Simulation summary

PBE run on TiNiSi-type MnCoGe finished: volume per atom = 13.0 Å^3/atom
HSE06@PBE run on Ge3Si3N8 (space group P-6, #174), (0001) in-plane biaxial strain of +2%, no out-of-plane cell relaxation finished: computed lowest direct bandgap = 4.224 eV
r²SCAN run on Ca3Pb (space group Pm-3m, #221), -0.8% uniaxial strain parallel to [001] finished: energy difference ΔE with respect to the unstrained lattice = 0.382 meV/atom, uniaxial normal stress (compression negative) = -0.479 GPa
r2SCANh run on α-quartz silicon(IV) oxide finished: computed VBM–CBM gap = 7.39 eV [expt.: band gap 8.9 eV (α-quartz)]
PET-OMat-S (machine-learned potential) run on Zn5S3Se2 (space group I-4m2, #119) finished: volume per atom = 21.5 Å^3/atom
PET-OMat-S (machine-learned potential) run on Al8BC5 (space group R-3m), +0.8% uniaxial strain along [0001] finished: energy difference ΔE with respect to the unstrained lattice = 0.733 meV/atom, uniaxial normal stress (compression negative) = 2.447 GPa
PET-OMAD-S (machine-learned potential) run on Y2Sc2AlN5 (space group C2/m, #12) finished: formation energy = -1.71 eV per atom
PBE run on Nb2CN (space group R-3m), -1.5% biaxial strain in the (10-10) plane finished: density of electronic states g(E) within roughly 0.2 eV on either side of the Fermi level = 0.318 states/eV per atom, ⟨v_F⟩ = 7.294 10⁵ m/s
MEAM (force field) run on MnCoNi2 (space group Pmmm, #47), -0.8% uniaxial strain parallel to [100] finished: volume per atom = 11.3 Å^3/atom
PBEsol run on Ga2Al4PAs5 (space group P3m1) finished: formation energy = -0.40 eV per atom
PBEsol run on TiTa2NbCo8 (space group R3m), +0.8% uniaxial strain along [0001] finished: density of electronic states g(E) within roughly 0.4 eV on either side of the Fermi level = 1.419 states/eV per atom, spin polarization near the Fermi level = -6.95 %, maximum local spin moment = 0.237 μB, energy difference ΔE with respect to the unstrained lattice = 0.871 meV/atom, uniaxial normal stress (compression negative) = 3.002 GPa
PBE run on HfSn3O8 (space group Cmmm, #65) finished: volume per atom = 13.0 Å^3/atom
SCAN run on TaVWC2 (space group R3m, #160) finished: formation energy = -0.37 eV per atom
r²SCAN run on Fe7Co (space group P2/m, #10), -3% uniaxial strain parallel to [010] finished: magnetic moment = 2.47 μ_B/atom
LAK run on H2MnO2 (space group C2/m, #12), +2% uniaxial strain parallel to [100] finished: magnetic moment = 0.00 μ_B/atom
r²SCAN run on epsilon-iron monosilicide, -2% biaxial strain parallel to (111) finished: unit cell dimension a = 4.363 Å, crystallographic density D_x = 6.719 g/cm^3, average nearest-neighbor distance = 2.238 Å, d_min(Fe–first shell) = 2.229 Å, longest Fe bond length in the first coordination shell = 2.724 Å, out-of-plane strain normal to (111) = 1.106 % [expt.: unstrained FeSi (B20 cubic chiral, P213): a = 4.486 Å (single crystal, 300 K, single-crystal X-ray diffraction); unstrained FeSi (cubic, P213): density 6.21 g/cm³]